Computed values

trigonal Ca2HN (P-3m1), -2% uniaxial strain along [0001]
functional: GGA-PBEsol
unit-cell parameter a: 3.467 angstrom
c: 5.955 angstrom
density ρ: 2.550 g/cc
average nearest-neighbor distance: 2.434 angstrom
shortest center-to-vertex distance in the Ca coordination polyhedron: 2.367 angstrom
longest Ca–neighbour distance in the first coordination sphere: 2.635 angstrom

orthorhombic BiGe2Sb3Te8 (C222)
functional: GGA-PBEsol
unit-cell parameter a: 8.563 angstrom
lattice parameter b: 11.98 angstrom
c: 8.524 angstrom
density ρ: 6.607 g/cc
average nearest-neighbor distance: 2.966 angstrom

rutile O2Ti (P42/mnm), +1% uniaxial strain along [001]
functional: GGA-PBEsol
unit-cell parameter a: 4.579 angstrom
c: 2.972 angstrom
density ρ: 4.257 g/cc
average nearest-neighbor distance: 1.952 angstrom
shortest center-to-vertex distance in the O coordination polyhedron: 1.952 angstrom
longest O–neighbour distance in the first coordination sphere: 1.972 angstrom
observed: unstrained O2Ti (rutile, P42/mnm): a = 4.593 Å, density 4.24 g/cm³ (specific gravity)

rhombohedral S3SiZn (R3c), -1% uniaxial strain along [0001]
functional: GGA-PBE
unit-cell parameter a: 6.089 angstrom
c: 16.08 angstrom
density ρ: 3.659 g/cc
average nearest-neighbor distance: 2.299 angstrom
shortest center-to-vertex distance in the Si coordination polyhedron: 2.270 angstrom
longest Si–neighbour distance in the first coordination sphere: 2.477 angstrom

orthorhombic HfPbS3 (Pnma)
functional: GGA-PBE
unit-cell parameter a: 9.307 angstrom
lattice parameter b: 3.788 angstrom
c: 14.18 angstrom
density ρ: 6.402 g/cc
average nearest-neighbor distance: 2.581 angstrom
shortest center-to-vertex distance in the S coordination polyhedron: 2.514 angstrom
observed: a = 8.988, b = 3.739, c = 13.924 Å (diffraction, on the paper's own axes), density 6.84 g/cm³ (orthorhombic, X-ray density)

Ge4S2SeTe (Pm)
functional: rev-vdW-DF2
unit-cell parameter a: 4.452 angstrom
lattice parameter b: 3.866 angstrom
c: 11.00 angstrom
density ρ: 4.922 g/cc
average nearest-neighbor distance: 2.505 angstrom
conventional unit cell angle β: 90.32 °

thortveitite-type Ge2In2O7, +1% uniaxial strain along [001]
functional: GGA-PBEsol
unit-cell parameter a: 6.637 angstrom
lattice parameter b: 8.832 angstrom
c: 5.010 angstrom
density ρ: 5.632 g/cc
average nearest-neighbor distance: 1.825 angstrom
shortest center-to-vertex distance in the In coordination polyhedron: 2.122 angstrom
observed: Ge2In2O7 (C2/m): a = 6.647, b = 8.773, c = 4.918 Å (300 K, X-ray diffraction, on the paper's own axes)

trigonal Ag2Co3Cu (P3m1)
functional: GGA-PBE
unit-cell parameter a: 2.672 angstrom
c: 26.21 angstrom
density ρ: 9.342 g/cc
average nearest-neighbor distance: 2.557 angstrom

TaNb5As2P4 (Imm2)
functional: GGA-PBEsol
unit-cell parameter a: 3.354 angstrom
lattice parameter b: 3.358 angstrom
c: 34.23 angstrom
density ρ: 7.920 g/cc
average nearest-neighbor distance: 2.531 angstrom
shortest center-to-vertex distance in the Nb coordination polyhedron: 2.511 angstrom

wurtzite BP (P63mc), +0.5% biaxial strain in the (0001) plane
functional: r²SCAN
unit-cell parameter a: 3.204 angstrom
c: 5.288 angstrom
density ρ: 2.952 g/cc
average nearest-neighbor distance: 1.965 angstrom
shortest center-to-vertex distance in the P coordination polyhedron: 1.965 angstrom
longest P–neighbour distance in the first coordination sphere: 1.981 angstrom
observed: unstrained BP (F-43m): density 2.9 g/cm³

NbV2In (Ama2), +0.75% biaxial strain in the (001) plane
functional: GGA-PBE
unit-cell parameter a: 5.110 angstrom
lattice parameter b: 6.914 angstrom
c: 7.616 angstrom
density ρ: 7.642 g/cc
average nearest-neighbor distance: 2.630 angstrom
shortest center-to-vertex distance in the Nb coordination polyhedron: 2.589 angstrom

monoclinic Ge2Si2Ti3W (Pm)
functional: r²SCAN
unit-cell parameter a: 4.930 angstrom
lattice parameter b: 3.055 angstrom
c: 8.160 angstrom
density ρ: 7.145 g/cc
average nearest-neighbor distance: 2.634 angstrom
conventional unit cell angle β: 90.34 °

rhombohedral BiIn2Sb (R3m), +0.8% biaxial strain in the (0001) plane
functional: GGA-PBEsol
unit-cell parameter a: 4.720 angstrom
c: 22.79 angstrom
density ρ: 6.349 g/cc
average nearest-neighbor distance: 2.856 angstrom
shortest center-to-vertex distance in the Bi coordination polyhedron: 2.896 angstrom
longest Bi–neighbour distance in the first coordination sphere: 2.906 angstrom

trigonal AlCGaO (P3m1), at 15 GPa
functional: GGA-PBEsol
unit-cell parameter a: 3.212 angstrom
c: 4.907 angstrom
density ρ: 4.723 g/cc
average nearest-neighbor distance: 1.871 angstrom
shortest center-to-vertex distance in the Al coordination polyhedron: 1.880 angstrom
longest Al–neighbour distance in the first coordination sphere: 1.902 angstrom

rhombohedral Fe3Y (R-3m), -0.75% uniaxial strain along [0001]
functional: r²SCAN
unit-cell parameter a: 5.203 angstrom
c: 24.18 angstrom
density ρ: 6.762 g/cc
average nearest-neighbor distance: 2.596 angstrom
shortest center-to-vertex distance in the Y coordination polyhedron: 3.002 angstrom
longest Y–neighbour distance in the first coordination sphere: 3.439 angstrom
observed: unstrained Fe3Y (PuNi3 type, R-3m): a = 5.133, c = 24.6 Å

La3Sc (Imm2), -1.2% uniaxial strain along [010]
functional: r²SCAN
unit-cell parameter a: 3.733 angstrom
lattice parameter b: 11.62 angstrom
c: 6.308 angstrom
density ρ: 5.604 g/cc
average nearest-neighbor distance: 3.476 angstrom
shortest center-to-vertex distance in the Sc coordination polyhedron: 3.456 angstrom